Calculated properties

| compound | symmetry | case | method | remark | result | lab value |
|---|---|---|---|---|---|---|
| Pb2ZrNbO6 | #123 | - | PBE | - | mean atomic volume 14.2 Å³/atom | - |
| Pb2SbVO6 | #25 | - | LAK | - | density of states within about 0.2 eV of the Fermi energy 0.139 states/eV per atom; electron spin polarization in an energy window around E_F 40.41 %; largest local magnetic moment (spin contribution) 0.978 Bohr magnetons | - |
| Cr2OSe | R-3m | on the lattice of Mn2OSe | PBE+U | - | magnetic moment per atom 2.00 μB/atom | - |
| defect chalcopyrite ZnGa2Se4 | #82 | +2.25% shear strain between [110] and [001] | PBEsol | - | m_h* (harmonic average over directions) 0.281 mₑ; elastic strain energy 1.343 meV atom⁻¹; σ_shear 0.810 GPa | - |
| TaVO4 | #65 | on the lattice of TaNbO4 | HSE06 | - | calculated band gap 0.00 eV | - |
| cubic HfO2 | - | - | rSCAN | - | calculated lowest direct bandgap 4.372 eV | HfO2 (phase not stated): smallest direct gap = 5.9 eV |
| ZrTaTi6Si8 | #25 | - | r²SCAN | - | density of states within about 0.4 eV of the Fermi energy 0.546 states/eV per atom | - |
| Bi5SbSe4Te5 | Cm | +2.4% biaxial strain in the (001) plane, other dimensions held | PBE+D3(BJ) | - | elastic strain energy 10.32 meV atom⁻¹; mean in-plane normal stress in the tension-positive convention 2.128 GPa | - |
| ordered Mg0.25Cd0.25Zn0.5S | #156 | +3% uniaxial strain along [0001], other dimensions held | PBE0@PBE | - | calculated band gap 3.31 eV | - |
| HgZn2Te3 | #186 | - | r²SCAN | - | lowest q = 0 optical phonon frequency ν_opt (minus sign if imaginary) 17.78 cm^-1 | - |
| Zn3Bi2S2Cl8 | C2/m | -0.5% biaxial strain in the (001) plane | PBE+D3(BJ) | - | calculated band gap 2.68 eV | - |
| In3P2Sb | #119 | at 4.5 GPa | rSCAN | - | mean atomic volume 26.7 Å³/atom | - |
| β-quartz-type BeF2 | - | - | PBE | - | D_calc 2.070 g/cm³; average nearest-neighbor distance ⟨d_NN⟩ 1.562 Å; lattice parameter a 4.922 Å; unit-cell parameter c 5.393 Å; shortest Be nearest-neighbor distance 1.562 Å | a = 4.9, c = 5.38 Å (diffraction); BeF2 (amorphous): density = 1.98 g/cm³ |
| MoSiC2 | #156 | +1.5% uniaxial strain along [0001] | r²SCAN | - | lowest q = 0 optical phonon frequency ν_opt (minus sign if imaginary) 164.8 cm^-1 | - |
| Cs3Bi2Br9 | P-3m1 | +1.5% uniaxial strain along [1-100] | PBEsol | without LO-TO splitting | highest optical phonon frequency at Γ 187 cm^-1 | unstrained Cs3Bi2Br9 (vacancy-ordered layered perovskite, P-3m1): highest zone-centre phonon = 190 cm⁻¹ (300 K, Raman spectroscopy) |
| rock-salt ZrN | - | - | PBEsol | - | bulk elastic modulus 272 GPa | bulk modulus = 248 GPa |
| SiO2 | C2/c | -0.75% biaxial strain in the (001) plane | PBE+D3 | - | mean atomic volume 14.1 Å³/atom | unstrained SiO2 (C2/c): volume = 17.22 Å³/atom (diffraction) |
| LaWAs3 | #167 | - | PET-OMat-S (machine-learned potential) | - | enthalpy of formation -0.34 eV atom⁻¹ | - |
| α-quartz GeO2 | #154 | - | PBE+D3(BJ) | doubtful: it includes the strain energy of another functional's geometry | relative total energy (Pbcn phase taken as zero) 28.74 meV atom⁻¹ | - |
| Ta2Cr3NbC6 | Pmmm | +1.5% uniaxial strain along [010] | RPBE | - | density of states within about 0.4 eV of the Fermi energy 0.508 states/eV per atom; electron spin polarization in an energy window around E_F 37.99 %; largest local magnetic moment (spin contribution) 2.077 Bohr magnetons | - |
| ordered Sn0.5Ge0.5S0.5Se1.5 | #156 | -1% uniaxial strain along [1-100] | PET-MAD-S 1.6+D3(BJ) (machine-learned potential) | - | elastic strain energy 0.497 meV atom⁻¹; uniaxial normal stress (compression negative) -0.778 GPa | - |
| Mn2FeNi | #123 | - | SevenNet-l3i5 (machine-learned potential) | doubtful: it relaxed to a cell whose proportions differ from the given one's by over 8% | enthalpy of formation 0.01 eV atom⁻¹ | - |
| orthorhombic LaScO3 | - | +1.5% uniaxial strain along [100] | HSE06 | - | calculated lowest direct bandgap 5.859 eV | unstrained LaScO3 (Pnma): band gap = 6.0 eV (onset of optical conductivity) |
| LaAlO3 | #74 | +1.12% shear strain between [100] and [010] | PBEsol | - | average nearest-neighbor distance ⟨d_NN⟩ 2.011 Å; shortest bond length from O to its first coordination sphere 1.898 Å; maximum distance from O to its first-shell neighbors 1.902 Å | - |
| TlScS2 | P63/mmc | +2% biaxial strain in the (0001) plane, other dimensions held | RPBE | - | elastic strain energy 6.152 meV atom⁻¹; mean in-plane normal stress in the tension-positive convention 2.029 GPa | - |
| ordered Ga1.5Al0.5NAs | #156 | at 2.5 GPa | PBE | - | lattice parameter a 3.588 Å; unit-cell parameter c 12.04 Å; D_calc 5.120 g/cm³; average nearest-neighbor distance ⟨d_NN⟩ 2.083 Å; shortest bond length from N to its first coordination sphere 1.883 Å; maximum distance from N to its first-shell neighbors 2.136 Å | - |
| 3C-SiC | #216 | - | PW91 | - | mean atomic volume 10.5 Å³/atom | volume = 10.35 Å³/atom (diffraction) |
| Th5Sn3 | #193 | - | r²SCAN | - | bulk elastic modulus 75 GPa | - |
| MnCoNi2 | #47 | -1% uniaxial strain along [001] | PBEsol | - | density of states within about 0.4 eV of the Fermi energy 1.278 states/eV per atom; largest local magnetic moment (spin contribution) 2.699 Bohr magnetons; elastic strain energy 1.022 meV atom⁻¹; uniaxial normal stress (compression negative) -3.040 GPa | - |
| ordered In0.25Ga0.75Se | #156 | - | LDA | - | enthalpy of formation -0.53 eV atom⁻¹ | - |
| LaRh2InSn | #107 | - | MACE-MPA-0 (machine-learned potential) | - | C44 11.53 GPa; Poisson's ratio from the Hill-averaged bulk and shear moduli 0.407; polycrystalline longitudinal sound velocity 3.134 km/s; S-wave velocity of the polycrystalline material 1.241 km/s; Debye temperature from elastic constants 147.4 K | - |
| ordered Ba0.5Sr0.5TiO3 | #38 | - | mBJ | doubtful | m_h* (harmonic average over directions) 1.394 mₑ | - |